Simulation summary

1. Cu2 O2 S2 Sr2 Zn1 in #139, (100) slab, d_slab = 7.9 Å: r2SCAN+D3(BJ)-ATM ionisation energy 4.18 eV
2. Lu1 Po2 Tl1 in #166, (11-20) slab, d_slab = 8.8 Å: HSE ionisation energy 4.81 eV
3. wurtzite cadmium(II) oxide, (11-20) slab, d_slab = 14.5 Å: r²SCAN ionisation energy 5.95 eV
4. Mo2SSe2Te, Sb substituting for Te in a sheet, 25% Sb: N12-SX (remark: doubtful) ionisation energy 5.51 eV
5. okayamalite (Ca2B2SiO7), (100) slab, d_slab = 7.1 Å: GGA-PBEsol ionisation energy 5.91 eV
6. Al1 As1 Ga2 Se3 in #8, (010) slab, d_slab = 3.9 Å: HSE12 ionisation energy 6.78 eV
7. thallium(I) chloride in #225, (001) slab, d_slab = 12.7 Å: r²SCAN ionisation energy 5.75 eV
8. Au1 Cl1 Fr1 I2 in #139, (100) slab, d_slab = 12.2 Å: HSE ionisation energy 6.45 eV
9. gadolinium niobate in #15, (010) slab, d_slab = 5.5 Å: HSE ionisation energy 8.04 eV
10. Se2 Te1, 2D form: HSE ionisation energy 5.92 eV
11. Cd4ZnS4Te in R3m, (11-20) surface, 4.1 Å film: r2SCAN+D3(BJ) ionisation energy 6.09 eV
12. SnO2 in Fd-3m, (001) surface, 8.9 Å film: LDA ionisation energy 6.66 eV [expt.: SnO2 (rutile, P42/mnm): ionisation energy 8.5 eV]
13. As2 Ga3 In1 N2 in #8, (010) slab, d_slab = 5.4 Å: LDA ionisation energy 5.11 eV
14. SrSeO4 in I41/a, (001) surface, 6.1 Å film: HSE03 ionisation energy 8.25 eV
15. CsVS2 in C2/c, (001) surface, 10.3 Å film: r²SCAN ionisation energy 4.17 eV
16. Mg2Zn3S5 in Imm2, (100) surface, 7.7 Å film: r²SCAN ionisation energy 6.46 eV
17. Mo1 S3 Se1 W1 in #31, 2D form, 2 ML: HSE06+D3 (remark: doubtful) ionisation energy 6.14 eV
18. Re1 Se1 Te1, 2D form: r²SCAN ionisation energy 5.06 eV
19. Se1 Sr3 Te2 in #71, (001) slab, d_slab = 13.8 Å: HSE ionisation energy 4.77 eV
20. In1 K1 O2 in #194, (11-20) slab, d_slab = 8.3 Å: r²SCAN ionisation energy 4.34 eV
21. ZnSeF in C2, (100) surface, 6.8 Å film: HSE ionisation energy 7.09 eV
22. Ce1 Cs1 S2 in #166, (11-20) slab, d_slab = 4.2 Å: HSE ionisation energy 4.34 eV
23. Ca1 N2 Ti1 in #59, (100) slab, d_slab = 5.4 Å: r²SCAN ionisation energy 3.73 eV
24. Cd3 Mg2 S4 Te1 in #160, (11-20) slab, d_slab = 8.3 Å: LDA ionisation energy 5.91 eV
25. Cl2 Li1 in #2, (100) slab, d_slab = 7.0 Å: r²SCAN ionisation energy 7.58 eV
26. Ge1 Sc2 Te4 in #2, (001) slab, d_slab = 19.2 Å: HSE03+SOC ionisation energy 5.12 eV
27. Ba2 Nb2 O7 in #12, (110) slab, d_slab = 6.2 Å: GGA-PBEsol ionisation energy 6.10 eV
28. S4 Sb6 Te5, 2D form: HSE (remark: doubtful) ionisation energy 5.35 eV
29. scheelite yttrium lithium fluoride, (001) slab, d_slab = 13.3 Å: r²SCAN ionisation energy 9.21 eV
30. Hg1 Mg1 Te3 Zn1 in #8, (010) slab, d_slab = 8.9 Å: r²SCAN ionisation energy 5.58 eV
31. Ca2 Sn1 Te3 in #164, (11-20) slab, d_slab = 8.9 Å: GGA-PBEsol ionisation energy 4.38 eV
32. Bi1 Cs1 Mg1 in #129, (100) slab, d_slab = 12.5 Å: TM ionisation energy 3.15 eV